TaTc₂Sb [Fm3̄m], element: Sb by PBEsol, harmonic -> lowest zone-centre optic phonon wavenumber calculated with PBEsol (negative when imaginary) 135 cm⁻¹, ω_max(Γ) (PBEsol, no NAC) 234 cm⁻¹, minimum phonon wavenumber over wave vectors that double the unit cell (DFT-PBEsol, negative when imaginary) 87 cm⁻¹, most negative phonon frequency (PBEsol, 0 if no imaginary modes) 0 cm⁻¹, PBEsol highest phonon frequency ω_max 255 cm⁻¹, centroid of the PBEsol phonon density of states 165 cm⁻¹
Pt2TiGa [P63/mmc], element: Ga by PBEsol, harmonic -> lowest zone-centre optic phonon wavenumber calculated with PBEsol (negative when imaginary) 47 cm⁻¹, ω_max(Γ) (PBEsol, no NAC) 246 cm⁻¹, minimum phonon wavenumber over wave vectors that double the unit cell (DFT-PBEsol, negative when imaginary) 32 cm⁻¹, most negative phonon frequency (PBEsol, 0 if no imaginary modes) 0 cm⁻¹, PBEsol highest phonon frequency ω_max 256 cm⁻¹, centroid of the PBEsol phonon density of states 153 cm⁻¹
LiBeBr₃ [C2/c] by PBEsol, harmonic -> lowest zone-centre optic phonon wavenumber calculated with PBEsol (negative when imaginary) 49 cm⁻¹, ω_max(Γ) (PBEsol, no NAC) 534 cm⁻¹, minimum phonon wavenumber over wave vectors that double the unit cell (DFT-PBEsol, negative when imaginary) 31 cm⁻¹, most negative phonon frequency (PBEsol, 0 if no imaginary modes) 0 cm⁻¹, PBEsol highest phonon frequency ω_max 561 cm⁻¹, centroid of the PBEsol phonon density of states 195 cm⁻¹
ilmenite-type NiMnO₃ by PBEsol, harmonic -> lowest zone-centre optic phonon wavenumber calculated with PBEsol (negative when imaginary) 197 cm⁻¹, ω_max(Γ) (PBEsol, no NAC) 638 cm⁻¹, minimum phonon wavenumber over wave vectors that double the unit cell (DFT-PBEsol, negative when imaginary) 139 cm⁻¹, most negative phonon frequency (PBEsol, 0 if no imaginary modes) 0 cm⁻¹, PBEsol highest phonon frequency ω_max 647 cm⁻¹, centroid of the PBEsol phonon density of states 401 cm⁻¹
CsCuSe [Cmcm], element: Cu by PBEsol, harmonic -> lowest zone-centre optic phonon wavenumber calculated with PBEsol (negative when imaginary) 22 cm⁻¹, ω_max(Γ) (PBEsol, no NAC) 339 cm⁻¹, minimum phonon wavenumber over wave vectors that double the unit cell (DFT-PBEsol, negative when imaginary) 13 cm⁻¹, most negative phonon frequency (PBEsol, 0 if no imaginary modes) 0 cm⁻¹, PBEsol highest phonon frequency ω_max 344 cm⁻¹, centroid of the PBEsol phonon density of states 106 cm⁻¹
KLa₂CuSeS₃ [Cmcm], element: K by PBEsol, harmonic -> lowest zone-centre optic phonon wavenumber calculated with PBEsol (negative when imaginary) 32 cm⁻¹, ω_max(Γ) (PBEsol, no NAC) 321 cm⁻¹, minimum phonon wavenumber over wave vectors that double the unit cell (DFT-PBEsol, negative when imaginary) 22 cm⁻¹, most negative phonon frequency (PBEsol, 0 if no imaginary modes) 0 cm⁻¹, PBEsol highest phonon frequency ω_max 329 cm⁻¹, centroid of the PBEsol phonon density of states 151 cm⁻¹
monoclinic Li₂TiO₃ by PBEsol, harmonic -> lowest zone-centre optic phonon wavenumber calculated with PBEsol (negative when imaginary) 71 cm⁻¹, ω_max(Γ) (PBEsol, no NAC) 714 cm⁻¹, minimum phonon wavenumber over wave vectors that double the unit cell (DFT-PBEsol, negative when imaginary) 63 cm⁻¹, most negative phonon frequency (PBEsol, 0 if no imaginary modes) 0 cm⁻¹, PBEsol highest phonon frequency ω_max 751 cm⁻¹, centroid of the PBEsol phonon density of states 380 cm⁻¹
HfAuAl [P6₃mc], element: Au by PBEsol, harmonic -> lowest zone-centre optic phonon wavenumber calculated with PBEsol (negative when imaginary) 85 cm⁻¹, ω_max(Γ) (PBEsol, no NAC) 317 cm⁻¹, minimum phonon wavenumber over wave vectors that double the unit cell (DFT-PBEsol, negative when imaginary) 60 cm⁻¹, most negative phonon frequency (PBEsol, 0 if no imaginary modes) 0 cm⁻¹, PBEsol highest phonon frequency ω_max 334 cm⁻¹, centroid of the PBEsol phonon density of states 167 cm⁻¹
AlB2-type ThAl₂ by PBEsol, harmonic -> lowest zone-centre optic phonon wavenumber calculated with PBEsol (negative when imaginary) 148 cm⁻¹, ω_max(Γ) (PBEsol, no NAC) 395 cm⁻¹, minimum phonon wavenumber over wave vectors that double the unit cell (DFT-PBEsol, negative when imaginary) 46 cm⁻¹, most negative phonon frequency (PBEsol, 0 if no imaginary modes) 0 cm⁻¹, PBEsol highest phonon frequency ω_max 408 cm⁻¹, centroid of the PBEsol phonon density of states 202 cm⁻¹
tetragonal HfH₂ by PBEsol, harmonic -> lowest zone-centre optic phonon wavenumber calculated with PBEsol (negative when imaginary) 1078 cm⁻¹, ω_max(Γ) (PBEsol, no NAC) 1376 cm⁻¹, minimum phonon wavenumber over wave vectors that double the unit cell (DFT-PBEsol, negative when imaginary) 86 cm⁻¹, most negative phonon frequency (PBEsol, 0 if no imaginary modes) 0 cm⁻¹, PBEsol highest phonon frequency ω_max 1382 cm⁻¹, centroid of the PBEsol phonon density of states 860 cm⁻¹
Si2O(PO4)2 [C2/m] by PBEsol, harmonic -> lowest zone-centre optic phonon wavenumber calculated with PBEsol (negative when imaginary) 61 cm⁻¹, ω_max(Γ) (PBEsol, no NAC) 1252 cm⁻¹, minimum phonon wavenumber over wave vectors that double the unit cell (DFT-PBEsol, negative when imaginary) -16 cm⁻¹, PBEsol highest phonon frequency ω_max 1271 cm⁻¹
LaC6 [R-3m] by PBEsol, harmonic -> lowest zone-centre optic phonon wavenumber calculated with PBEsol (negative when imaginary) 106 cm⁻¹, ω_max(Γ) (PBEsol, no NAC) 1533 cm⁻¹, minimum phonon wavenumber over wave vectors that double the unit cell (DFT-PBEsol, negative when imaginary) 45 cm⁻¹, most negative phonon frequency (PBEsol, 0 if no imaginary modes) 0 cm⁻¹, PBEsol highest phonon frequency ω_max 1539 cm⁻¹, centroid of the PBEsol phonon density of states 750 cm⁻¹
HfGe [Cmcm], element: Ge by PBEsol, harmonic -> lowest zone-centre optic phonon wavenumber calculated with PBEsol (negative when imaginary) 26 cm⁻¹, ω_max(Γ) (PBEsol, no NAC) 246 cm⁻¹, minimum phonon wavenumber over wave vectors that double the unit cell (DFT-PBEsol, negative when imaginary) 17 cm⁻¹, most negative phonon frequency (PBEsol, 0 if no imaginary modes) 0 cm⁻¹, PBEsol highest phonon frequency ω_max 249 cm⁻¹, centroid of the PBEsol phonon density of states 154 cm⁻¹
La3Ru [Pnma] by PBEsol, harmonic -> lowest zone-centre optic phonon wavenumber calculated with PBEsol (negative when imaginary) 12 cm⁻¹, ω_max(Γ) (PBEsol, no NAC) 135 cm⁻¹, minimum phonon wavenumber over wave vectors that double the unit cell (DFT-PBEsol, negative when imaginary) 22 cm⁻¹, most negative phonon frequency (PBEsol, 0 if no imaginary modes) 0 cm⁻¹, PBEsol highest phonon frequency ω_max 139 cm⁻¹, centroid of the PBEsol phonon density of states 73 cm⁻¹
Cs₂Pb₂ClF₅ [Imm2] by PBEsol, harmonic -> lowest zone-centre optic phonon wavenumber calculated with PBEsol (negative when imaginary) 37 cm⁻¹, ω_max(Γ) (PBEsol, no NAC) 377 cm⁻¹, minimum phonon wavenumber over wave vectors that double the unit cell (DFT-PBEsol, negative when imaginary) 11 cm⁻¹, most negative phonon frequency (PBEsol, 0 if no imaginary modes) 0 cm⁻¹, PBEsol highest phonon frequency ω_max 384 cm⁻¹, centroid of the PBEsol phonon density of states 119 cm⁻¹
BaSiN2 [Cmce] by PBEsol, harmonic -> lowest zone-centre optic phonon wavenumber calculated with PBEsol (negative when imaginary) 74 cm⁻¹, ω_max(Γ) (PBEsol, no NAC) 1060 cm⁻¹, minimum phonon wavenumber over wave vectors that double the unit cell (DFT-PBEsol, negative when imaginary) 45 cm⁻¹, most negative phonon frequency (PBEsol, 0 if no imaginary modes) 0 cm⁻¹, PBEsol highest phonon frequency ω_max 1060 cm⁻¹, centroid of the PBEsol phonon density of states 416 cm⁻¹
Ba₂DyTaO₆ [I4/m] by PBEsol, harmonic -> lowest zone-centre optic phonon wavenumber calculated with PBEsol (negative when imaginary) 23 cm⁻¹, ω_max(Γ) (PBEsol, no NAC) 805 cm⁻¹, minimum phonon wavenumber over wave vectors that double the unit cell (DFT-PBEsol, negative when imaginary) 55 cm⁻¹, most negative phonon frequency (PBEsol, 0 if no imaginary modes) 0 cm⁻¹, PBEsol highest phonon frequency ω_max 805 cm⁻¹, centroid of the PBEsol phonon density of states 271 cm⁻¹
Ho₃GaC [Pm3̄m], at: R by PBEsol, harmonic -> lowest zone-centre optic phonon wavenumber calculated with PBEsol (negative when imaginary) 59 cm⁻¹, ω_max(Γ) (PBEsol, no NAC) 288 cm⁻¹, minimum phonon wavenumber over wave vectors that double the unit cell (DFT-PBEsol, negative when imaginary) -30 cm⁻¹, most negative phonon frequency (PBEsol, 0 if no imaginary modes) -30 cm⁻¹, PBEsol highest phonon frequency ω_max 538 cm⁻¹, frequency ω_min of the lowest-lying phonon branch at the high-symmetry point R (GGA-PBEsol, imaginary shown as negative) -30 cm⁻¹
LiNiO₂ [C2/m] by PBEsol, harmonic -> lowest zone-centre optic phonon wavenumber calculated with PBEsol (negative when imaginary) 229 cm⁻¹, ω_max(Γ) (PBEsol, no NAC) 560 cm⁻¹, minimum phonon wavenumber over wave vectors that double the unit cell (DFT-PBEsol, negative when imaginary) 77 cm⁻¹, most negative phonon frequency (PBEsol, 0 if no imaginary modes) 0 cm⁻¹, PBEsol highest phonon frequency ω_max 611 cm⁻¹, centroid of the PBEsol phonon density of states 350 cm⁻¹ [experimental value: LiNiO2 (R-3m): highest zone-centre phonon = 545 cm⁻¹ (powder, Raman scattering)]
NaCl-type ThSe, at: X by PBEsol, harmonic -> lowest zone-centre optic phonon wavenumber calculated with PBEsol (negative when imaginary) 197 cm⁻¹, ω_max(Γ) (PBEsol, no NAC) 197 cm⁻¹, minimum phonon wavenumber over wave vectors that double the unit cell (DFT-PBEsol, negative when imaginary) 27 cm⁻¹, most negative phonon frequency (PBEsol, 0 if no imaginary modes) 0 cm⁻¹, PBEsol highest phonon frequency ω_max 200 cm⁻¹, centroid of the PBEsol phonon density of states 132 cm⁻¹
TbMnO₃ [Cmcm] by PBEsol, harmonic -> lowest zone-centre optic phonon wavenumber calculated with PBEsol (negative when imaginary) -80 cm⁻¹, ω_max(Γ) (PBEsol, no NAC) 594 cm⁻¹, minimum phonon wavenumber over wave vectors that double the unit cell (DFT-PBEsol, negative when imaginary) -223 cm⁻¹, most negative phonon frequency (PBEsol, 0 if no imaginary modes) -223 cm⁻¹, PBEsol highest phonon frequency ω_max 595 cm⁻¹ [experimental value: TbMnO3 (Pnma): highest zone-centre phonon = 612.2 cm⁻¹ (powder, polarized micro-Raman at room temperature)]
BaCaNi4P4 [P4/mmm] by PBEsol, harmonic -> lowest zone-centre optic phonon wavenumber calculated with PBEsol (negative when imaginary) 84 cm⁻¹, ω_max(Γ) (PBEsol, no NAC) 341 cm⁻¹, minimum phonon wavenumber over wave vectors that double the unit cell (DFT-PBEsol, negative when imaginary) 47 cm⁻¹, most negative phonon frequency (PBEsol, 0 if no imaginary modes) 0 cm⁻¹, PBEsol highest phonon frequency ω_max 352 cm⁻¹, centroid of the PBEsol phonon density of states 213 cm⁻¹
ZrMoC₂ [P6₃/mmc] by PBEsol, harmonic -> lowest zone-centre optic phonon wavenumber calculated with PBEsol (negative when imaginary) 120 cm⁻¹, ω_max(Γ) (PBEsol, no NAC) 720 cm⁻¹, minimum phonon wavenumber over wave vectors that double the unit cell (DFT-PBEsol, negative when imaginary) 78 cm⁻¹, most negative phonon frequency (PBEsol, 0 if no imaginary modes) 0 cm⁻¹, PBEsol highest phonon frequency ω_max 720 cm⁻¹, centroid of the PBEsol phonon density of states 422 cm⁻¹
Li₂UF₆ [P321] by PBEsol, harmonic -> lowest zone-centre optic phonon wavenumber calculated with PBEsol (negative when imaginary) 119 cm⁻¹, ω_max(Γ) (PBEsol, no NAC) 474 cm⁻¹, minimum phonon wavenumber over wave vectors that double the unit cell (DFT-PBEsol, negative when imaginary) 36 cm⁻¹, PBEsol highest phonon frequency ω_max 483 cm⁻¹